First-principles data

| Compound | Space group | System | Theory | Remark | Result | experiment |
|---|---|---|---|---|---|---|
| hexagonal NbWS$_2$Se$_2$ | P$\bar{6}$m2 | - | PBEsol | - | mean density of states in a window of roughly ±0.4 eV centred on E$_F$ 0.400 states/eV per atom | - |
| γ-InSe | R3m | sheet, 1 layer | LDA | - | calculated E$_{gap}$ 1.65 eV | InSe (gamma, layered, R3m): optical gap = 1.9 eV (few layers, 2 layers, photoluminescence) |
| tetragonal ordered Hf$_{0.25}$Zr$_{0.5}$Ti$_{0.25}$O$_2$ | P$\bar{4}$2m | yttrium dopant on a zirconium site (YZr), 1 in 4 | PBEsol | - | substitutional energy 1.99 eV | - |
| cubic Mo | Im$\bar{3}$m | (110) facet, 15.5 Å film | r2SCAN+D3(BJ)-ATM | - | surface energy γ 3.28 J/m² | Mo (Im-3m): mean surface energy = 2.6 J/m² |
| monoclinic ScMnAu$_4$ | C2/m | - | PBE | - | lattice parameter along the a axis 9.420 Å; lattice constant b 3.588 Å; cell parameter along the c axis 6.779 Å; ρ 13.79 g/cc; mean NN distance 2.822 Å; conventional unit cell angle β 111.0 degrees | - |
| hexagonal MoVS$_4$ | P$\bar{6}$m2 | tungsten dopant on a molybdenum site (W$_{Mo}$), 1 in 4 | SevenNet-0 (machine-learned potential) | doubtful: it includes the strain energy of another functional's geometry | substitutional energy 0.16 eV | - |
| hexagonal Sc$_2$In | P6$_3$/mmc | neutral scandium vacancy (VSc) (11-fold site), 36-atom cell, Sc-rich | PET-OMAD-S (machine-learned potential) | - | formation energy E$_f$ 1.33 eV | - |
| W4SeTe7 | Cm | - | rev-vdW-DF2 | doubtful: it includes the strain energy of another functional's geometry | ΔH$_f$ -0.08 eV atom⁻¹ | - |
| tetragonal Li$_4$RhH$_4$ | I4/m | neutral lithium self-interstitial (Li$_{i}$), 36-atom cell, from the pure elements | r2SCAN | doubtful: it includes the strain energy of another functional's geometry | formation energy E$_f$ 1.70 eV | - |
| orthorhombic Be$_3$ZnO$_4$ | Amm2 | (010) facet, 10.2 Å film | PBE | - | surface energy γ 3.24 J/m² | - |
| orthorhombic ordered Zr$_{0.5}$Ti$_{0.5}$Si | Pmn2$_1$ | (100) facet, 5.6 Å film | rev-vdW-DF2 | - | mean density of states in a window of roughly ±0.2 eV centred on E$_F$ 0.542 states/eV per atom | - |
| rhombohedral ordered Ga$_{0.5}$Al$_{0.5}$P | R3m | (11$\bar{2}$0) facet, 11.6 Å film | PW91 | doubtful: it includes the strain energy of another functional's geometry | surface energy γ 0.84 J/m² | - |